When the Mn-Ni compound MnNi3 in R-3m is calculated with PBEsol, the volume per atom is 10.7 A^3/atom. When MnNi3 (Pm-3m) is measured, the volume is 11.60 Å³/atom (diffraction).

When ThNI in P4/nmm is calculated with rVV10, the volume per atom is 26.6 A^3/atom.

When PdBa2PH in P21/m is calculated with PBEsol, the volume per atom is 24.5 A^3/atom.

We ran HSE06 on LiYF4 in I41/a and found that its volume per atom is 12.0 A^3/atom. As measured, LiYF4 (I41/a) has a volume of 11.93 Å³/atom (diffraction).

When Y8TeSeS8 in P-1 is calculated with PBEsol, the volume per atom is 24.1 A^3/atom.

We ran r2SCAN on Al3PAs2 in P63mc and found that its volume per atom is 22.1 A^3/atom.

When CaAs2 in P21/m is calculated with PBEsol, the volume per atom is 22.1 A^3/atom.

When the Mn-Pd-Zn compound MnPd4Zn3 in Pmmm is calculated with PET-OMat-S (machine-learned potential), the volume per atom is 14.6 A^3/atom.